First-principles data

compound  space group  case  functional  remark  volume [Å3/atom]  expt.
O8 Zn2 Zr3  C2/m  -  GGA-PBEsol  -  12.7  -
Ca2 O6 Ru1 Zn1  I4/m  -  SevenNet-0 (machine-learned potential)  -  11.8  -
ordered Y₃Sc₀.₅Ga₀.₅N₄  P2/m  -  SevenNet-l3i5 (machine-learned potential)  -  13.8  -
Ti2CN  C2/m  -  GGA-PBEsol  -  9.6  -
Ca3 Nb2 O9 Ti1  P3̄m1  -  GGA-PBEsol  -  12.2  -
Ti2RuNiBi2  I-42d  -  HSE  -  19.0  -
MgMo5Se8  F-43m  -  GGA-PBEsol  -  21.1  -
Au1 Bi1 Sn2  P2₁/m  -  PET-OMat-S (machine-learned potential)  -  26.3  -
V3InN  Pm-3m  -  r²SCAN  -  12.9  -
C8H4As2  P21/c  -  r²SCAN+D4  -  14.7  -
Ni3 Ti1  Pmmn  -  r²SCAN-L  -  11.6  Ni3 Ti1 (P63/mmc): volume = 11.67 Å³/atom (diffraction)
orthorhombic perovskite KNbO₃  -  at p = 5 GPa  vdW-DF2  -  13.4  KNbO3 (Amm2) at ambient pressure: volume = 12.94 Å³/atom (diffraction)
Ni3 Pb4 Pt2  P3m1  -0.75% (0001) biaxial strain  HSE  -  18.6  -
Ca2 In1  Cmcm  at p = 1.5 GPa  PET-OMat-S (machine-learned potential)  -  30.6  Ca2 In1 (Pnma) at ambient pressure: volume = 32.53 Å³/atom (diffraction)
Hg1 Te1  P6₃/mmc  at p = 1 GPa  vdW-DF2  -  39.1  Hg1 Te1 (F-43m) at ambient pressure: volume = 34.01 Å³/atom (diffraction)
Se8 Sn1 Ta2 V1  P3m1  -  rev-vdW-DF2  -  22.8  -
K1 Nb1 S3  Pm3̄m  -  GGA-PBEsol  -  22.3  -
Ca1 Ni3 O4  Pm3̄n  -  GGA-PBEsol  -  9.7  -
Ba1 Nb7 O9  P4/mmm  -  PET-OMAD-S (machine-learned potential)  -  12.7  volume = 12.86 Å³/atom (diffraction)
W2Co2NiRh  C2  -  GGA-PBEsol  -  12.5  -
ordered PbS₀.₄Se₀.₄Te₀.₂  C2/m  -  GGA-PBEsol  -  28.4  -
ordered PbGe₂Se₀.₅Te₂.₅  C2/m  -  GGA-PBEsol  -  27.4  -
C4 Ti2 V1 Zr1  C2/m  -3.6% (001) biaxial strain  r²SCAN  -  10.1  -
C₁₈H₁₆S₂  P2₁/c  at p = 1.5 GPa  r²SCAN+D3(BJ)  -  8.9  C18H16S2 (P21/c) at ambient pressure: volume = 10.58 Å³/atom (300 K, diffraction)
H1 I1  Pnma  -  HSE06+D3  -  32.3  H1 I1 (C2/c): volume = 28.91 Å³/atom (diffraction)
Ag6 Co1  R3̄m  -  MACE-MPA-0 (machine-learned potential)  -  17.1  -
N2 S1 Te2 Y4  C2/m  +0.8% axial strain in the [001] direction  GGA-PBEsol  -  23.4  -
Al4 O12 Ti2 Zr1  R3̄  -3% axial strain in the [112̄0] direction  GGA-PBEsol  -  9.7  -
Cr2 S4 Zr1  C2/m  treated as non-magnetic  r²SCAN  -  16.4  -
In7 Pt4 Rh2 Sn1  Pm  -  HSE  -  20.7  -
Ag2 Si2 Y1  I4/mmm  -  BLYP  -  20.0  -
C₈H₇BrO₂Ru  P1̄  at p = 6 GPa  rVV10  doubtful: the cell isn't fully relaxed  9.4  C8H7BrO2Ru (P-1) at ambient pressure: volume = 12.71 Å³/atom (298 K, diffraction)